Calculated properties

ZrGa2-type TiAl₂, (100) in-plane biaxial strain of -3%, no out-of-plane cell relaxation; DFT (PBEsol); lowest optical phonon at the zone centre (negative if imaginary): 229.6 cm⁻¹
CrSi (P213); r2SCAN meta-GGA; energy of formation: -0.12 eV per atom [experiment: formation enthalpy -15 kcal/mol (298 K)]
MgCdPt₂In₂ intermetallic (No. 115), (001) plane strained biaxially by -2%; rMS-RPBEl; calculated band gap: 0.00 eV
Sr₃PbO₄ (strontium lead oxide) (No. 38); DFT (PBEsol) (remark: without LO-TO splitting); top optical phonon: 277 cm⁻¹
SnSTe (No. 24); r2SCAN+D3(BJ)+SOC; volume: 33.6 Å³ per atom
TaNbV₂C₂ (tantalum niobium vanadium carbide) (No. 156); DFT (PBEsol); resistivity at 300 K: 33.9 μΩ cm
magnesium telluride (No. 136), at 1 gigapascals; HSE06 hybrid DFT; calculated smallest direct gap: 3.376 eV [experiment: MgTe (F-43m) at ambient pressure: band gap 3.67 eV (2 K)]
NaCaLuH₆ (sodium calcium lutetium hydride) (No. 174), (0001) plane strained biaxially by -1%; r2SCAN+SOC; energy relative to the unstrained cell: 0.810 meV/atom; mean in-plane stress, positive in tension: -1.227 GPa
PbSc₂RuO₆ (lead scandium ruthenium oxide) (No. 146); DFT (PBEsol) (remark: without LO-TO splitting); top optical phonon: 618 cm⁻¹
BaInGa₃ intermetallic (No. 119); r2SCAN meta-GGA; lowest optical phonon at the zone centre (negative if imaginary): 50.44 cm⁻¹
Sr2Au3Ge (R-3m); HISS; lowest optical phonon at the zone centre (negative if imaginary): 27.60 cm⁻¹
Ir₄PdAuZn₆ intermetallic (No. 139); BLYP; density of states within about 0.4 eV of the Fermi level: 0.448 states/eV per atom
strontium hafnate (No. 148); TPSSh; calculated band gap: 5.70 eV [experiment: SrHfO3 (cubic perovskite, Pm-3m): band gap 6.1 eV]
CaGaAlTe₄ (calcium gallium aluminum telluride) (No. 125); r2SCAN meta-GGA; mean electron mass: 0.26 electron masses
ZrNbSe₄ (zirconium niobium selenide) (No. 10); r2SCAN+rVV10 (remark: without LO-TO splitting); top optical phonon: 282 cm⁻¹
SiGe (R-3m), +3% biaxial strain in the (11-20) plane, other dimensions held; HSE06 hybrid DFT; calculated band gap: 0.80 eV [experiment: Si0.5Ge0.5 (alloy, amorphous): optical gap 1.45 eV (film, hydrogenated a-Si,Ge:H, about 50 at.% Ge, glow discharge, Tauc plot)]
BeCN2 (I-42d); DFT (PBEsol) (remark: without LO-TO splitting); top optical phonon: 2167 cm⁻¹
CuAgV₂O₆ (copper silver vanadium oxide) (No. 146); PBEsol+U; calculated band gap: 1.30 eV
AgCuAl (P-3m1); HSE06 hybrid DFT; energy of formation: -0.08 eV per atom
Ta₃MoAl₂C₂ (tantalum molybdenum aluminum carbide) (No. 156); HSE03; density of states within about 0.2 eV of the Fermi level: 0.309 states/eV per atom
monteponite (cadmium oxide); r2SCAN+D3(BJ); energy of formation: -1.29 eV per atom [experiment: formation enthalpy -258.35 kJ/mol (single crystal, 298 K)]
Li₃TaS₃Te (No. 160); HSE06 hybrid DFT; calculated band gap: 3.47 eV
Y₂ScAlO₆ (yttrium scandium aluminum oxide) (No. 148); optB86b-vdW (remark: doubtful: it includes the strain energy of another functional's geometry); energy of formation: -3.66 eV per atom
WAg₅ intermetallic (No. 155); DFT-LDA (remark: doubtful: it includes the strain energy of another functional's geometry); energy of formation: 0.57 eV per atom